{"compound": "AlHgLiS₅Zn₂", "space_group": "P1", "method": "HSE06", "calculated least direct gap [eV]": 3.21}
{"compound": "Cs11InNb4Te4S12", "space_group": "P1", "method": "HSE06", "calculated least direct gap [eV]": 2.38}
{"compound": "LaO₁₃Sr₃Ta₃", "space_group": "P1", "method": "HSE06", "calculated least direct gap [eV]": 4.94}
{"compound": "CoP₂S₆Zn", "space_group": "P2₁", "method": "HSE06", "calculated least direct gap [eV]": 2.67}
{"compound": "O₄Sn₂Zr", "space_group": "P2₁/c", "method": "HSE06", "calculated least direct gap [eV]": 2.99, "calculated band gap with spin-orbit coupling [eV]": 2.76, "density [g/cm³]": 5.35, "energy above competing phases [meV/atom]": 55}
{"compound": "Cs2AgNdCl6", "space_group": "Fm-3m", "method": "HSE06", "remark": "4f levels left out", "calculated least direct gap [eV]": 5.30}
{"compound": "CsCrGeSeS3", "space_group": "R-3", "method": "HSE06", "calculated least direct gap [eV]": 2.39, "calculated band gap with spin-orbit coupling [eV]": 2.35}
{"compound": "HgLiNaS₄Si", "space_group": "I4̄", "method": "HSE06", "calculated least direct gap [eV]": 3.53, "calculated band gap with spin-orbit coupling [eV]": 3.27}
{"compound": "double perovskite Ba₂ILiO₆", "method": "HSE06", "calculated least direct gap [eV]": 4.21, "calculated band gap with spin-orbit coupling [eV]": 4.21}
{"compound": "wurtz-stannite CdLi₂S₄Sn", "method": "HSE06+D3", "calculated least direct gap [eV]": 3.20, "calculated band gap with spin-orbit coupling [eV]": 3.18, "density [g/cm³]": 3.59, "energy above competing phases [meV/atom]": 1, "expt.": "band gap = 3.26 eV (orthorhombic), band gap = 3.26 eV (powder, diffuse reflectance)"}
{"compound": "Mg₂N₈Ti₅", "space_group": "C2/m", "method": "HSE06", "calculated least direct gap [eV]": 1.19}
{"compound": "In5RhTe3O18", "space_group": "C2", "method": "HSE06", "calculated least direct gap [eV]": 2.33}